SrMg3O4 (Cmmm) by DD-r2SCANH -> computed minimum direct energy gap 6.292 eV
Br4I2K2LiSc (I4/m, tetragonal), +0.75% isotropic strain within the (110) plane by r2SCAN+rVV10 -> computed minimum direct energy gap 3.242 eV
beta-Ga2O3 (C2/m), -2% uniaxial strain along [010] by GW (G0W0@r2SCAN) -> computed minimum direct energy gap 4.703 eV; vs lab value: unstrained Ga2O3 (β, C2/m): smallest direct gap = 4.9 eV (ARPES)
chalcopyrite BeN2Si, at a pressure of 7.5 GPa by HSE06 -> computed minimum direct energy gap 4.894 eV
Ga4SSe3 (P63mc, hexagonal) by HSE06+D3(BJ) -> computed minimum direct energy gap 1.960 eV, hole effective mass (harmonic mean over directions) 0.321 mₑ, polycrystalline shear modulus in the Voigt-Reuss-Hill approximation 23.95 GPa, Hill-averaged Young's modulus 59.46 GPa, elastic stiffness coefficient c11 111.5 GPa, elastic stiffness coefficient c12 29.61 GPa
KLaRbTe4Y (P2/m, monoclinic), -1.6% isotropic strain within the (001) plane by r2SCAN -> computed minimum direct energy gap 1.730 eV
FeGa12Ru3 (Amm2, orthorhombic), +1.2% isotropic strain within the (001) plane by LAK -> computed minimum direct energy gap 0.969 eV
BaCa3Se4 (P63/mmc, hexagonal) by r2SCAN+D4 -> computed minimum direct energy gap 3.079 eV
At3CsRb2 (P-3m1, trigonal), (0001) biaxial strain, ε∥ = +1%, ε⊥ = 0 by r2SCAN -> computed minimum direct energy gap 3.566 eV
C2SiZr (P63mc, hexagonal), -2.25% isotropic strain within the (0001) plane by M11 -> computed minimum direct energy gap 5.834 eV
Ga4GeAs2Se (I-42m) by GW (G0W0@HSE06) -> computed minimum direct energy gap 1.635 eV
orthorhombic LaO3Y, +1.2% isotropic strain within the (001) plane by HSE06 -> computed minimum direct energy gap 6.335 eV
Li3Se2TaTe2 (Cmm2, orthorhombic) by HISS -> computed minimum direct energy gap 3.441 eV, hole effective mass (harmonic mean over directions) 1.123 mₑ, polycrystalline shear modulus in the Voigt-Reuss-Hill approximation 5.31 GPa, Hill-averaged Young's modulus 13.37 GPa, isotropic Poisson ratio (VRH) 0.258, longitudinal wave velocity of the polycrystalline aggregate 2.080 km s⁻¹
O6Ta2Zn (P42/mnm, tetragonal), uniaxially strained by +3% along [001] by r2SCAN -> computed minimum direct energy gap 3.269 eV; vs lab value: unstrained O6Ta2Zn (Pbcn): band gap = 4.36 eV
BeCdHgTe3 (Imm2, orthorhombic) by revPBE0 -> computed minimum direct energy gap 2.009 eV
CdS4Zn3 (Amm2, orthorhombic), -1.6% isotropic strain within the (001) plane by B3LYP -> computed minimum direct energy gap 3.112 eV; vs lab value: Cd0.25Zn0.75S (alloy, P63mc): band gap = 3.2 eV (film, optical absorption)
AgH6K2Rh (P-3m1, trigonal), constrained to the Rb2AgRhH6 lattice by evGW0@r2SCAN -> computed minimum direct energy gap 4.486 eV
HfO6Pb2Zr (R3m, rhombohedral) by HSE06 -> computed minimum direct energy gap 4.192 eV, hole effective mass (harmonic mean over directions) 0.813 mₑ, polycrystalline shear modulus in the Voigt-Reuss-Hill approximation 64.46 GPa, Hill-averaged Young's modulus 166.7 GPa, elastic stiffness coefficient c11 250.8 GPa, elastic stiffness coefficient c12 104.4 GPa
CaSbNO2 (Ima2) by r2SCAN -> computed minimum direct energy gap 1.429 eV
Mg3BN3 (P4/mmm), +1% biaxial strain in the (001) plane by HSE06 -> computed minimum direct energy gap 1.400 eV
Cd6HgSe3Te4 (R3m, rhombohedral) by HSE06 -> computed minimum direct energy gap 0.731 eV
Ba2HfS4 (I4/mmm, tetragonal), (001) biaxial strain, ε∥ = -2.25%, ε⊥ = 0 by HSE06 -> computed minimum direct energy gap 1.410 eV
BaAg2SiSe4 (I-42m) by HSE06 -> computed minimum direct energy gap 1.974 eV
Br4InNaRb2 (P2/m, monoclinic) by HSE06 -> computed minimum direct energy gap 3.844 eV